| compound | space group | case | measured | functional | remark | result |
|---|---|---|---|---|---|---|
| rock-salt titanium nitride | - | - | volume = 9.49 Å³/atom (diffraction) | BLYP | - | atomic volume 10 Å³ per atom |
| Cr5B3 | I4/mcm | - | formation enthalpy = -248.9 kJ/mol, or -0.3225 eV/atom (tetragonal, 298 K) | PBE+D3 | - | formation energy -0.5 eV per atom |
| celestine (strontium sulfate) | - | - | a = 8.354, b = 5.346, c = 6.867 Å (diffraction, on the paper's own axes) | r²SCAN | - | a-axis lattice constant 8.354 Å; b lattice parameter 5.355 Å |
| manganese orthosilicate (Mn2SiO4) | Pnma | - | - | r²SCAN | - | C33 255 GPa; C44 49.8 GPa; C66 39.7 GPa |
| TlAsS2 | P2_1/c | - | - | revPBE | it relaxed far from the starting structure | a-axis lattice constant 6.663 Å; b lattice parameter 11.964 Å; c lattice constant 15.767 Å; β angle 111.37 degrees |
| potassium trihydrogen selenite (KH3Se2O6) | Pbcn | - | formation enthalpy = -1329.1 kJ/mol (polycrystal, 298.15 K, solution calorimetry) | PBE | - | formation energy -1.1 eV per atom |
| rock-salt silver chloride | Fm-3m | - | longitudinal speed of sound = 3.114 km/s (rock salt, 295 K, Hill average of single-crystal elastic constants, ultrasonic pulse), transverse speed of sound = 1.206 km/s (rock salt, 300 K, Hill average of single-crystal constants, ultrasonic pulse), Debye temperature = 180 K (calorimetric, Debye fit near T = 0.3 theta) | revPBE | - | longitudinal sound velocity 2.78 km s⁻¹; shear sound velocity 0.993 km s⁻¹; Debye temperature θD 117 K |
| rock-salt VN | Fm-3m | - | formation enthalpy = -218 kJ/mol (face centred cubic) | PBEsol | - | formation energy -1.2 eV per atom |
| Mn3Ta2O8 | I41/a | - | - | PBE0 | - | formation energy -2.5 eV per atom |
| MAX-phase GaTi2N | - | - | a = 3 Å | PBE+D3 | - | a-axis lattice constant 2.975 Å; c lattice constant 13.181 Å |
| Pb7O7BBr3 | C2/c | with r2SCAN cell and atomic positions | - | G0W0 from r²SCAN | - | calculated bandgap 3.3 eV |
| orthorhombic perovskite lanthanum scandate | - | - | volume = 13.31 Å³/atom (diffraction) | vdW-DF-cx | - | atomic volume 13 Å³ per atom |
| alpha′-V2NaO5 | - | - | volume = 12.12 Å³/atom (diffraction) | PBEsol | - | atomic volume 12 Å³ per atom |
| zircon-type cerium vanadate | - | - | a = 7.383, c = 6.485 Å (zircon) | r²SCAN+rVV10 | - | a-axis lattice constant 7.348 Å; c lattice constant 6.454 Å |
| beryllium (Be) | P6_3/mmc | - | - | BLYP | without LO-TO splitting | maximum zone-center phonon frequency (no LO-TO splitting) 647 cm-1 |
| Y-cesium tin iodide | - | geometry: r2SCAN-rVV10 | - | PBEsol-1/2 | - | calculated bandgap 3.2 eV |
| Cs2W3O9(TeO3) | P63 | - | - | optB88-vdW | - | calculated bandgap 2.8 eV |
| titanium(III) oxychloride (TiOCl) | Pmmn | - | - | revTPSS | it relaxed far from the starting structure; from a calculation that gave no moduli | C11 109 GPa; C12 -9.7 GPa; C13 0.4 GPa; C33 1.0 GPa; C44 -0.1 GPa; C66 34.6 GPa |
| rock-salt calcium telluride | Fm-3m | - | volume = 31.93 Å³/atom (diffraction) | HSE06+D3 | - | atomic volume 30 Å³ per atom |
| rock-salt terbium nitride | - | - | formation enthalpy = -332 kJ/mol (rock salt) | optB86b-vdW | - | formation energy -1.9 eV per atom |
| PdSn2 | I41/acd | - | a = 6.49, c = 24.39 Å (low-temperature, tI48) | PBEsol | - | c lattice constant 24.401 Å |
| AlB2-type CrB2 | P6/mmm | - | ordered moment = 0.5 μB (hexagonal C32 (AlB2-type), single crystal, for Cr, neutron scattering) | SCAN | - | Cr spin moment 1.90 Bohr magnetons |
| alpha-germanium monosulfide | - | geometry: r2SCAN-rVV10 | refractive index = 3.48 (at 589 nm) | r²SCAN+rVV10 with independent particles and HSE06's gap | at long wavelengths | real part of the refractive index 3.21; optical anisotropy Δn 0.0640 |
| CuDyGe | P6_3mc | - | a = 4.231, c = 7.179 Å (polycrystal, 300 K, powder XRD) | r²SCAN | - | a-axis lattice constant 4.211 Å; c lattice constant 7.312 Å |